Calculated properties

[GGA-PBE] β-AgI: cell volume per atom = 36.4 Å³ per atom; vs measured: volume = 34.03 Å³/atom (diffraction)
[r2SCANh] KEuGeS4 in P21: cell volume per atom = 26.4 Å³ per atom; vs measured: volume = 25.33 Å³/atom (167 K, diffraction)
[RPBE] rock salt UN: cell volume per atom = 14.7 Å³ per atom; vs measured: volume = 14.56 Å³/atom (diffraction)
[revPBE] SnP2S6 in R3 (remark: it relaxed far from the starting structure): cell volume per atom = 34.0 Å³ per atom
[optB86b-vdW] β-GaS: cell volume per atom = 21.9 Å³ per atom; vs measured: volume = 21.57 Å³/atom (diffraction)
[PBEsol, at 300 K with vibrations, on the crystal relaxed again in that] face-centered cubic Au: cell volume per atom = 17.2 Å³ per atom; vs measured: volume = 16.96 Å³/atom (diffraction)
[r²SCAN] corundum-type Ti2O3 in R-3c: cell volume per atom = 10.4 Å³ per atom; vs measured: volume = 10.53 Å³/atom (diffraction)
[BEEF-vdW] Zr2Ag in I4/mmm: cell volume per atom = 21.8 Å³ per atom; vs measured: volume = 21.08 Å³/atom (diffraction)
[r²SCAN] B20 PdGa: cell volume per atom = 14.8 Å³ per atom; vs measured: volume = 14.68 Å³/atom (295 K, diffraction)
[BLYP] RuO2 in Pa-3: cell volume per atom = 10.0 Å³ per atom; vs measured: RuO2 (P42/mnm): volume = 10.46 Å³/atom (diffraction)
[r2SCAN0] Mo2C in Pbcn: cell volume per atom = 12.1 Å³ per atom
[HSE06+D3] Ba5(BO3)3F in Pnma: cell volume per atom = 15.7 Å³ per atom; vs measured: volume = 16.12 Å³/atom (293 K, diffraction)
[BEEF-vdW] Cs2Hg3I8 in Cm: cell volume per atom = 52.9 Å³ per atom; vs measured: volume = 45.23 Å³/atom (294 K, diffraction)
[r2SCAN+D3] Lu5Sn3 in P63/mcm: cell volume per atom = 25.7 Å³ per atom
[r2SCAN0] NdPO4 in P21/c: cell volume per atom = 12.1 Å³ per atom; vs measured: volume = 12.14 Å³/atom (diffraction)
[r2SCAN, at 300 K with vibrations] cubic ZnS: cell volume per atom = 19.7 Å³ per atom; vs measured: volume = 19.09 Å³/atom (diffraction)